Computed values

With r2SCAN+rVV10, we obtain for o-B6Se a computed smallest valence-to-conduction band separation at the same k-point of 3.42 eV.
With r2SCAN+rVV10, we obtain for NaHgCl3 [I-4m2] a computed smallest valence-to-conduction band separation at the same k-point of 3.08 eV.
Calculations on K2LiAlN2 [Ibam] with HSE06 yield a computed smallest valence-to-conduction band separation at the same k-point of 3.39 eV.
With HSEsol, we obtain for zinc indium telluride (ZnIn2Te4) [I-4] a computed smallest valence-to-conduction band separation at the same k-point of 1.71 eV, a computed band-gap energy (incl. SOC) of 1.39 eV, a crystal density of 5.82 g/cm3 and a ΔE vs. competing phases of -17 meV per atom. Experiment gives ZnIn2Te4 (I-4) a smallest direct gap of 1.87 eV (reflectivity), a band gap of 1.4 eV (indirect, photoconductivity) and a density of 5.83 g/cm³ (defect chalcopyrite).
With HSE06, we obtain for CsPb2Br5 [P4/mbm] a computed smallest valence-to-conduction band separation at the same k-point of 4.14 eV.
Calculations on ordered Rb1.5Na0.5MoO4 [P-3m1] with HSE06 yield a computed smallest valence-to-conduction band separation at the same k-point of 6.28 eV, a crystal density of 3.75 g/cm3 and a ΔE vs. competing phases of -2 meV per atom. Experiment gives it an optical gap of 4.84 eV (UV-vis-NIR diffuse reflectance edge).
With r2SCAN+rVV10, we obtain for Cu2Cd3Se4 [P-42m] a computed smallest valence-to-conduction band separation at the same k-point of 0.72 eV.
With r2SCAN+U, we obtain for Rb2NiPdF6 [I4/mmm] a computed smallest valence-to-conduction band separation at the same k-point of 1.33 eV.
Calculations on lithium magnesium orthosilicate (Li2MgSiO4) [Pmn2_1] with r2SCAN yield a computed smallest valence-to-conduction band separation at the same k-point of 5.74 eV.
With r2SCAN+U, we obtain for Ca2MoO4 [C2/m] a computed smallest valence-to-conduction band separation at the same k-point of 1.81 eV.
With HSE06, we obtain for CsNa2AuS2 [I4mm] a computed smallest valence-to-conduction band separation at the same k-point of 3.81 eV, a crystal density of 4.03 g/cm3 and a ΔE vs. competing phases of 1 meV per atom.
With r2SCAN+U, we obtain for GaCr(BO3)2 [R-3] a computed smallest valence-to-conduction band separation at the same k-point of 3.55 eV.
With HSEsol, we obtain for thallium indium disulfide (TlInS2) [I4/mcm] a computed smallest valence-to-conduction band separation at the same k-point of 1.25 eV, a computed band-gap energy (incl. SOC) of 1.04 eV, a crystal density of 6.39 g/cm3 and a ΔE vs. competing phases of 21 meV per atom. As measured, TlInS2 (monoclinic layered, C2/c) has a smallest direct gap of 2.28 eV (300 K, optical measurements) and a band gap of 2.23 eV (300 K, optical measurements).
Calculations on ZnIr2Te4 [Fd-3m] with HSE06 yield a computed smallest valence-to-conduction band separation at the same k-point of 1.37 eV.
Calculations on AlPO4·H2O [P1] with r2SCAN yield a computed smallest valence-to-conduction band separation at the same k-point of 6.06 eV.
Calculations on Lu2Be2SiO7 [P-42_1m] with r2SCAN yield a computed smallest valence-to-conduction band separation at the same k-point of 5.70 eV.
Calculations on Mg3SnI4 [P2_1/m] with HSE06 yield a computed smallest valence-to-conduction band separation at the same k-point of 0.69 eV.
With HSE06, we obtain for Ra2BiPaO6 [C2/m] a computed smallest valence-to-conduction band separation at the same k-point of 4.02 eV.
With HSE06, we obtain for Sr2SbI [Fd-3m] a computed smallest valence-to-conduction band separation at the same k-point of 1.70 eV.
With HSE06, we obtain for hexagonal La2O3 [P-3m1] a computed smallest valence-to-conduction band separation at the same k-point of 5.42 eV. In the lab, La2O3 (C-form, Ia-3) shows an optical gap of 5.6 eV (film, onset of strong absorption, UV absorption edge).
With HSE06, we obtain for TlLuF6 [P-6] a computed smallest valence-to-conduction band separation at the same k-point of 5.21 eV.
With r2SCAN+U+rVV10, we obtain for CsMo2OBr5 [P4/mmm] a computed smallest valence-to-conduction band separation at the same k-point of 1.21 eV.
With r2SCAN, we obtain for Ba2CrRuO6 [P-6m2] a computed smallest valence-to-conduction band separation at the same k-point of 0.84 eV.
With HSE06, we obtain for Cu3BrCl2 [P3m1] a computed smallest valence-to-conduction band separation at the same k-point of 2.29 eV.